SevenNet-0 (machine-learned potential) predicts that delafossite CuInO2 (+1.2% shear deformation between [0001] and [1-100]) (remark: without LO-TO splitting) has a top zone-centre optical mode of 643 cm⁻¹. In the lab, unstrained CuInO2 (3-layer polytype, R-3m) shows a highest zone-centre phonon of 678 cm⁻¹ (powder, Raman).

HSEsol gives Ti2ZnIn (space group P4/mmm) (remark: without LO-TO splitting) a top zone-centre optical mode of 292 cm⁻¹.

PBEsol gives Pt4Cd (space group R-3m) (remark: without LO-TO splitting) a top zone-centre optical mode of 187 cm⁻¹.

HSE06 gives Sc3GaAlN5 (space group I4mm) (on the lattice of Sc3InAlN5) (remark: without LO-TO splitting) a top zone-centre optical mode of 754 cm⁻¹.